Nb2O5 in Cmmm (+2.4% uniaxial strain along [100]) was studied in WC, where its cell volume per atom equals 14 A^3/atom. Experiment gives unstrained Nb2O5 (C2/c) a volume of 11.91 Å³/atom (diffraction). eta-AuSn4 in Ccce was studied in PET-MAD-S 1.6 (machine-learned potential), where its cell volume per atom equals 26 A^3/atom. Experimentally, AuSn4 (Aea2) has a volume of 24.84 Å³/atom (diffraction). orthorhombic NbO8Ti3 in #25 (ε_biax = +2.4% in the (010) plane) was studied in GGA-PBE, where its cell volume per atom equals 18 A^3/atom. diamond (C) was studied in GGA-PBE, where its cell volume per atom equals 6 A^3/atom. When it is measured, the volume is 5.67 Å³/atom (283 K, diffraction). Within GGA-PBEsol, orthorhombic CdCl2 in #60 is found to have a cell volume per atom of 24 A^3/atom. Experiment gives CdCl2 (R-3m) a volume of 24.94 Å³/atom (diffraction). Within GGA-PBEsol, ZrTiN2 in P4/mmm (at 3 GPa) is found to have a cell volume per atom of 11 A^3/atom. tetragonal AgORb in #139 (initially I4/mmm) was studied in GGA-PBE, where its cell volume per atom equals 26 A^3/atom. Experiment gives it a volume of 23.74 Å³/atom (diffraction). Within PET-OMat-S (machine-learned potential), orthorhombic AlGaN2 in #31 (-2.4% axial strain in the [100] direction) is found to have a cell volume per atom of 11 A^3/atom. rhombohedral CdGa5P4 in #160 was studied in LDA, where its cell volume per atom equals 21 A^3/atom. Within GGA-PBE, body-centered cubic V (pressure: 5 GPa) is found to have a cell volume per atom of 13 A^3/atom. In experiments on V (Im-3m) at ambient pressure, the volume is 13.83 Å³/atom (diffraction). FePd in P63/mmc (+1% biaxial strain in the (0001) plane) was studied in GGA-PBEsol, where its cell volume per atom equals 13 A^3/atom. Within Tersoff (force field), orthorhombic GeSi in #53 is found to have a cell volume per atom of 21 A^3/atom. Within LDA, cubic AgAlCl6K2 in #225 is found to have a cell volume per atom of 23 A^3/atom. hexagonal B4Co11Sm3 in #191 was studied in GGA-PBE, where its cell volume per atom equals 12 A^3/atom. HfZrN2 in P4/mmm (+1% uniaxial strain along [100]) was studied in SevenNet-0 (machine-learned potential), where its cell volume per atom equals 12 A^3/atom. orthorhombic BaPb in #63 was studied in PET-OMat-S (machine-learned potential), where its cell volume per atom equals 43 A^3/atom. Within MACE-MPA-0 (machine-learned potential), MgNiO2 in C2/m (remark: not the ground state) is found to have a cell volume per atom of 10 A^3/atom. Within revPBE, trigonal MoN2W in #156 (pressure: 6 GPa) is found to have a cell volume per atom of 10 A^3/atom. Within rev-vdW-DF2, rhombohedral GeS4Sb2 in #160 (ε_biax = +0.75% in the (0001) plane) is found to have a cell volume per atom of 23 A^3/atom. Within PET-OMAD-S (machine-learned potential), trigonal CdHgSe4Zn2 in #156 (20% unlike-species pairs, P3m1 ordering) is found to have a cell volume per atom of 25 A^3/atom. δ′-NbN in P63/mmc (started as P63/mmc) was studied in GGA-PBEsol, where its cell volume per atom equals 10 A^3/atom. Measurements on it find a volume of 10.55 Å³/atom (diffraction). Within PET-OMat-S (machine-learned potential), tetragonal HgK2O2 in #139 is found to have a cell volume per atom of 23 A^3/atom. Experimentally, it has a volume of 21.47 Å³/atom (diffraction). tetragonal Ge2Mo was studied in PET-OMAD-S (machine-learned potential), where its cell volume per atom equals 15 A^3/atom. As measured, Ge2Mo (Pnma) has a volume of 15.65 Å³/atom (diffraction). Within GGA-PBEsol, orthorhombic O4RuTi in #31 is found to have a cell volume per atom of 10 A^3/atom.